Computed values

- MgSc2SnN4 [#121]: DFT (r2SCAN) static dielectric constant 11
- SnGeS2 [#8]: DFT-PBEsol volume 21 Å³/atom
- Cu2GeTe3 [#44], +2% biaxial strain in the (010) plane: r2SCAN+SOC volume 28 Å³/atom
- La5ScO9 [Cm]: DFT (r2SCAN) volume 16 Å³/atom
- AuAlSe2 [I-42d]: DFT (r2SCAN) lowest optical phonon at the zone centre (negative if imaginary) -28.87 cm⁻¹
- CaAgGe [#194]: hybrid DFT (HSE06) (remark: doubtful) density of states within about 0.2 eV of the Fermi level 0.488 states/eV per atom
- Sc6Se3TeO2 [C2/m]: r2SCAN+D3(BJ) formation energy -2.0 eV/atom
- CsAgSi2 [#131]: r2SCAN+D3(BJ) hole mass (harmonic mean over directions) 0.599 m_e, highest zone-centre vibration of the computed cell 712.3 cm⁻¹
- Al3GaSb3P [R3m]: DFT (r2SCAN) density 4.226 g/cm³, mean distance to the nearest neighbour 2.518 Å, lattice constant a 8.473 Å, lattice constant c 10.37 Å, mean distance from Ga to its 4 nearest neighbours 2.595 Å, mean distance from Al to its 4 nearest neighbours 2.597 Å
- MgPbSSe [#12]: HISS hole mass (harmonic mean over directions) 0.517 m_e, shear modulus (Hill average) 29.44 GPa, Young's modulus (Hill average) 76.33 GPa, Poisson's ratio (Hill average) 0.297, longitudinal speed of sound in a polycrystal 4.076 km/s, transverse speed of sound in a polycrystal 2.192 km/s
- Ti4InGeN2 [#187]: DFT (r2SCAN) formation energy -1.3 eV/atom
- BaLa3Pd [Pm-3m]: AM05 formation energy -0.1 eV/atom
- Al3In3SbAs5 [#8]: DFT (r2SCAN) (remark: doubtful) electron effective mass 0.19 m_e
- Sc4TiVNi6 [#12]: DFT-PBEsol volume 14 Å³/atom
- SrSnF6 [#148]: PET-MAD-S 1.6 (machine-learned potential) lowest optical phonon at the zone centre (negative if imaginary) 92.87 cm⁻¹
- AsSeCl [#11]: rev-vdW-DF2 volume 25 Å³/atom
- rhombohedral perovskite LaGaO3, +2.4% uniaxial strain along [1-100]: DFT (r2SCAN) lattice constant c 13.29 Å, density 7.157 g/cm³, mean distance to the nearest neighbour 2.066 Å, shortest distance from La to its first shell of neighbours 2.432 Å, longest distance from La to its first shell of neighbours 2.439 Å, mean transverse strain -0.680 % [measured: unstrained LaGaO3 (high-temperature, LaAlO3 type, R-3c): a = 5.579, c = 13.54 Å (high-temperature phase, hexagonal axes); unstrained LaGaO3 (perovskite, Pnma): density 7.208 g/cm³ (from unit-cell volume)]
- AgPbF6 [#2], on the lattice of AgSnF6: DFT-PBEsol lowest optical phonon at the zone centre (negative if imaginary) 81.27 cm⁻¹
- chalcopyrite AgGaS2 [#122], +1.5% uniaxial strain along [001], other dimensions held: DFT (r2SCAN) mean distance to the nearest neighbour 2.364 Å, shortest distance from Ag to its first shell of neighbours 2.568 Å, longest distance from Ag to its first shell of neighbours 2.568 Å
- Ca2Pd3Si [#166]: DFT (LDA) density of states within about 0.2 eV of the Fermi level 0.340 states/eV per atom
- Ta5Si [P2/m]: PET-OMat-S (machine-learned potential) (remark: doubtful) highest zone-centre vibration of the computed cell 308.8 cm⁻¹
- Ti2C [#164]: DFT-PBEsol volume 13 Å³/atom
- CaAsO2Cl [P21/m]: SevenNet-0 (machine-learned potential) lowest optical phonon at the zone centre (negative if imaginary) -208.8 cm⁻¹
- LaIr2Al2 [#139]: DFT (r2SCAN) resistivity times mean free path, ρλ (along c) 8.602 10⁻¹⁶ Ω m²
- VP [#187]: DFT (r2SCAN) volume 13 Å³/atom [measured: VP (P63/mmc): volume 13.62 Å³/atom (diffraction)]
- Ba2Lu2O5 [P4/mmm], at 4 GPa: DFT-PBEsol lowest optical phonon at the zone centre (negative if imaginary) 24.93 cm⁻¹, mean electronic relative permittivity 4.518, long-wavelength refractive index (mean over directions) 2.126, birefringence (extraordinary less ordinary index) 0.039
- BaZrTe3 [Cmmm]: r2SCAN+D3(BJ) formation energy -1.3 eV/atom
- Fe6Al3VSi2 [Cmmm], +0.8% uniaxial strain along [001]: DFT-PBEsol lowest optical phonon at the zone centre (negative if imaginary) 186.9 cm⁻¹
- CsYIn2I4Br2 [#1], -1% uniaxial strain along [001]: DFT (r2SCAN) (remark: doubtful: the differences between the cells may be largely numerical noise or rounding) energy relative to the unstrained cell 0.142 meV/atom
- InAlAsSb [#25], +1.2% uniaxial strain along [010]: DFT (r2SCAN) lowest optical phonon at the zone centre (negative if imaginary) 37.51 cm⁻¹
- A15 Cr3Pt: DFT-PBEsol volume 12 Å³/atom [measured: volume 13.08 Å³/atom (diffraction)]
- IrPt2Zn [#123]: PET-MAD-S 1.6 (machine-learned potential) formation energy -0.2 eV/atom